[r²SCAN] Ti7Mo6 in R-3m, rhombohedral: theoretical band gap Eg = 0.00 eV
[r²SCAN+D3(BJ)] Hf2Pt3S5Se5 in P3m1: theoretical band gap Eg = 0.16 eV
[SCAN] SnGeSe in P4/nmm, tetragonal: theoretical band gap Eg = 0.00 eV
[PBEsol+DMFT] CrV2MoN4 in P-3m1, trigonal, ε_biax = +2% in the (0001) plane: theoretical band gap Eg = 0.00 eV
[HSE] Sb5GaP5As in Pmm2, orthorhombic: theoretical band gap Eg = 0.00 eV
[r²SCAN+rVV10] SnPt2MoSe8 in P2/m, monoclinic: theoretical band gap Eg = 0.00 eV
[HSE06@PBE] Sn2Pb2GeSTe4 in Imm2, orthorhombic, ε_biax = -0.5% in the (001) plane: theoretical band gap Eg = 0.79 eV
[r²SCAN] Pb3Zn3S2Te4 in P4mm, tetragonal, using the Pb3Cd3S2Te4 cell parameters: theoretical band gap Eg = 0.00 eV
[HISS] C2N2O6S2 in C2/c, monoclinic, pressure: 1.5 GPa: theoretical band gap Eg = 6.03 eV
[r²SCAN+rVV10] CoPtNiSi3 in Pmm2, orthorhombic: theoretical band gap Eg = 0.00 eV
[MN15-L] ordered Cs0.5K1.5S in P-4m2, tetragonal: theoretical band gap Eg = 1.41 eV
[HSE12s] TeP2O6F2 in P-3, trigonal, ε_biax = +2% in the (0001) plane: theoretical band gap Eg = 5.08 eV
[GGA-PBEsol] Nb3Ir in Pm-3n, cubic, uniaxially strained by +1% along [111]: theoretical band gap Eg = 0.00 eV [lab value: unstrained Nb3Ir (Pm-3n): band gap = 0 eV (a metal, no gap)]
[HSE06@PBE] CsLuCl2Br2 in R3m, rhombohedral, pressure: 1.5 GPa: theoretical band gap Eg = 5.73 eV
[HSE] NiAs-type VS: theoretical band gap Eg = 0.00 eV
[HSE] IrPdSi in P4/nmm, tetragonal, using the IrNiSi cell parameters: theoretical band gap Eg = 0.00 eV
[GGA-PBEsol] ordered EuS0.5Te0.5 in P4/mmm, tetragonal, uniaxially strained by +1% along [100]: theoretical band gap Eg = 0.00 eV
[HSE] CsPbBr3 in P4/mbm, -3% uniaxial strain along [001], other dimensions held: theoretical band gap Eg = 2.47 eV
[SOGGA] β-MnB, magnetic configuration: parallel: theoretical band gap Eg = 0.00 eV [lab value: MnB (Pnma): band gap = 0 eV (a metal, no gap)]
[PBEsol+DMFT] FeCo3Ni3 in Cm, monoclinic: theoretical band gap Eg = 0.00 eV
[HSE] WPd3Cu2 in P4/mmm, tetragonal, ε_biax = -1% in the (001) plane: theoretical band gap Eg = 0.00 eV
[vdW-DF-cx] Pb2BiNbO6 in C2/m, monoclinic: theoretical band gap Eg = 1.73 eV
[DFT-LDA] CrB3 in R-3m, rhombohedral: theoretical band gap Eg = 0.00 eV
[DD-r²SCANH] Rb2TaNbO6 in Imm2, orthorhombic, using the K2TaNbO6 cell parameters: theoretical band gap Eg = 3.96 eV
[PBEsol+SOC] MnAu2In in Pmmm, orthorhombic: theoretical band gap Eg = 0.00 eV
[HSE] Cs2PdF3I in Amm2, orthorhombic: theoretical band gap Eg = 2.58 eV
[TASK] Zr3GeO8 in I-42m, tetragonal, pressure: 1.5 GPa: theoretical band gap Eg = 5.31 eV
[GGA-PBEsol] Ag2CuIn in P3m1, at 16 GPa: theoretical band gap Eg = 0.00 eV
[GGA-PBEsol] K2NiPbO4 in P2/m: theoretical band gap Eg = 0.25 eV
[MS-B86bl] Ga6P2AsSb3 in P3m1, trigonal, ε_biax = +2% in the (0001) plane: theoretical band gap Eg = 0.00 eV
[r²SCAN] PbMgSeTe in Pmn21, orthorhombic: theoretical band gap Eg = 1.45 eV
[LC-ωPBE] YLuTa2N4O2 in Fmm2, orthorhombic: theoretical band gap Eg = 6.56 eV